Calculated properties

Task: estimate the DFT (LDA) result for PdNi3 (Fm-3m).
Answer: magnetization M 0.46 μ_B/atom
When Ni0.75Pd0.25 (alloy, Fm-3m) is measured, the saturation moment per atom is 0.59 μB.

Task: estimate the DFT-PBEsol result for CoMn7 (Cmmm).
Answer: magnetization M 1.17 μ_B/atom

Task: estimate the DFT-PBE result for NiCoRuCu (F-43m).
Answer: magnetization M 0.97 μ_B/atom

Q: What does DFT-PBE give for FeBi2ScO6 (R3) (-0.75% [0001] uniaxial strain) (remark: not the ground state)?
A: The magnetization M is 0.50 μ_B/atom.